Calculated properties

formula	space group	functional	volume [Å³/atom]	measured
ReSTe	F$\bar{4}$3m, no. 216	DFT (r2SCAN)	21.7	volume = 21.19 Å³/atom (diffraction)